Computed values

Q: What does SevenNet-l3i5 (machine-learned potential) give for Bi2TmO4Cl (space group P4/mmm)?
A: The V/N is 16.9 Å3/atom.
As measured, it has a volume of 16.29 Å³/atom (diffraction).

Q: What does DFT (PBEsol) give for barium bismuthate (space group Fm-3m)?
A: The V/N is 16.5 Å3/atom.
When BaBiO3 (C2/m) is measured, the volume is 16.42 Å³/atom (diffraction).

Task: estimate the r2SCAN meta-GGA result for NiFeLa2O6 (space group R-3).
Answer: V/N 11.4 Å3/atom

Task: estimate the r2SCAN meta-GGA result for stannite-type ZnCu2SiTe4 (+1.6% (001) biaxial strain).
Answer: V/N 26.9 Å3/atom

Task: estimate the PET-MAD-S 1.6 (machine-learned potential) result for Ga7P2Bi4Sb (space group R3m).
Answer: V/N 28.1 Å3/atom

Task: estimate the DFT (PBEsol) result for Ru2B3 (space group P63/mmc) (under 5 GPa pressure).
Answer: V/N 9.1 Å3/atom
In the lab, Ru2B3 (P63/mmc) at ambient pressure shows a volume of 9.36 Å³/atom (diffraction).

Task: estimate the SevenNet-l3i5 (machine-learned potential) result for PdCo (space group R-3m) (under 9 GPa pressure).
Answer: V/N 12.9 Å3/atom

Task: estimate the rev-vdW-DF2 result for SnGeSeTe (space group Pm) (-1.5% (001) biaxial strain).
Answer: V/N 27.2 Å3/atom

Q: What does r2SCAN meta-GGA give for Cd2Mg2TeSe3 (space group Cm)?
A: The V/N is 29.1 Å3/atom.

Task: estimate the PET-OMat-S (machine-learned potential) result for AlPtMg2 (space group P63/mmc).
Answer: V/N 18.0 Å3/atom

Q: What does MEAM (force field) give for Co7Mn (space group Fm-3m)?
A: The V/N is 11.1 Å3/atom.

Task: estimate the r2SCAN meta-GGA result for MnNiSi (space group P63/mmc) (at 6 GPa) (remark: doubtful).
Answer: V/N 11.3 Å3/atom

Task: estimate the r2SCAN meta-GGA result for SnTe2 (space group Pa-3) (+3% biaxial strain in the (111) plane).
Answer: V/N 37.0 Å3/atom

Q: What does r2SCAN meta-GGA give for Al2Na2As3 (space group P21/c) (+1.2% (010) biaxial strain)?
A: The V/N is 23.2 Å3/atom.
When unstrained Al2Na2As3 (P21/c) is measured, the volume is 22.70 Å³/atom (diffraction).

Q: What does rev-vdW-DF2 give for CSe (space group Pnma) (under 1 GPa pressure)?
A: The V/N is 22.2 Å3/atom.

Q: What does WC give for Na2CdSnCl6 (space group R3)?
A: The V/N is 25.7 Å3/atom.

Task: estimate the r2SCAN meta-GGA result for IrLa2O5 (space group I4/m) (under 2.5 GPa pressure).
Answer: V/N 14.5 Å3/atom

Task: estimate the rVV10 result for C8H8N4O2 (space group P21/c) (under 1 GPa pressure).
Answer: V/N 8.4 Å3/atom
Experimentally, C8H8N4O2 (P21/c) at ambient pressure has a volume of 8.95 Å³/atom (100 K, diffraction).

Task: estimate the TPSS result for Pb3BeS4 (space group P-43m).
Answer: V/N 29.3 Å3/atom

Q: What does HSE06 hybrid DFT give for chalcopyrite magnesium germanium arsenide (+2.4% (100) biaxial strain)?
A: The V/N is 25.2 Å3/atom.

Task: estimate the r2SCAN meta-GGA result for Ti3Sc2N4 (space group P-3m1).
Answer: V/N 11.3 Å3/atom

Task: estimate the DFT (PBEsol) result for In3Al4As4Bi3 (space group R3m) (under 4 GPa pressure).
Answer: V/N 27.0 Å3/atom

Task: estimate the HSE06 hybrid DFT result for GaInZnSe3Te (space group P1) (uniaxial [100] strain of -2.4%).
Answer: V/N 27.7 Å3/atom

Task: estimate the r²SCAN-L result for CaLu2O4 (space group Fd-3m).
Answer: V/N 15.1 Å3/atom
As measured, CaLu2O4 (Pnma) has a volume of 13.29 Å³/atom (diffraction).